DFT results

MgFePd₆ (Cmmm) was studied in DFT-PBEsol, where its atomic volume equals 14 A^3/atom. Within HSE06+D3(BJ), C2Cl16Si6 (P-1) (at 4.5 GPa) is found to have an atomic volume of 20 A^3/atom. BaCaTaNbO₆ (F-43m) was studied in DFT-PBEsol, where its atomic volume equals 13 A^3/atom. Within DFT-r2SCAN, Mg3IrO6 (R-3) (+1% biaxial strain in the (0001) plane) is found to have an atomic volume of 11 A^3/atom. Co4CuSe8 (F-43m) (+1% biaxial strain in the (111) plane) was studied in GAM, where its atomic volume equals 20 A^3/atom. D019 WIr₃ was studied in DFT-PBEsol, where its atomic volume equals 14 A^3/atom. When it is measured, the volume is 14.35 Å³/atom (diffraction). C₁₀H₂F₂O₂S₂ (C2/c) was studied in SevenNet-0+D3(BJ) (machine-learned potential), where its atomic volume equals 13 A^3/atom. HfPtS₄ (P1) (at 6 GPa) was studied in r2SCAN+D3(BJ), where its atomic volume equals 18 A^3/atom. Ni₅Al₃ (Cmmm) was studied in PET-OMat-S (machine-learned potential), where its atomic volume equals 12 A^3/atom. HgCl (I4/mmm) was studied in r2SCAN+D3(BJ), where its atomic volume equals 27 A^3/atom. Measurements on it find a volume of 27.35 Å³/atom (diffraction). BiTe (Fm-3m) (+0.75% biaxial strain in the (001) plane) was studied in r2SCAN+D3(BJ), where its atomic volume equals 34 A^3/atom. Measurements on unstrained BiTe (Fm-3m) find a volume of 33.85 Å³/atom (diffraction). Within DFT-r2SCAN, Sr₂AlNbO₆ (strontium aluminum niobate) (P4/mmm) (P4/mmm order with 33% unlike pairs) is found to have an atomic volume of 12 A^3/atom. MgLa3Ru (Pm-3m) (+1% biaxial strain in the (001) plane) was studied in DFT-PBEsol, where its atomic volume equals 33 A^3/atom. Within MACE-MPA-0 (machine-learned potential), Y₆O₆TeS₂ (P-31m) is found to have an atomic volume of 18 A^3/atom. PtAgF₆ (R-3) (started as P-1) was studied in SevenNet-l3i5 (machine-learned potential), where its atomic volume equals 15 A^3/atom. Within PET-OMat-S (machine-learned potential), In2VF6 (C2/m) is found to have an atomic volume of 19 A^3/atom. Within DFT-r2SCAN, Na3VSSe3 (R3m) is found to have an atomic volume of 43 A^3/atom. Ta2Nb5 (I4/mmm) (-2% biaxial strain in the (001) plane) was studied in PET-MAD-S 1.6 (machine-learned potential), where its atomic volume equals 18 A^3/atom. Within SG4, Hg₂Ge₂PAs₃ (C2) (-0.5% biaxial strain in the (001) plane) is found to have an atomic volume of 24 A^3/atom. Within r2SCAN+D3(BJ), SnF₃Br (Pmmn) is found to have an atomic volume of 19 A^3/atom. Within DFT-PBEsol, Y₃Zn₄Al₂ (C2/m) is found to have an atomic volume of 20 A^3/atom. CdMoN₂ (P6₃mc) was studied in DFT-PBEsol, where its atomic volume equals 12 A^3/atom. Within AM05, TiOF₂ (titanyl fluoride) (C2/c) is found to have an atomic volume of 13 A^3/atom. Within MACE-MPA-0 (machine-learned potential), Ti₃Rh₅Al₄ (Pmm2) is found to have an atomic volume of 15 A^3/atom.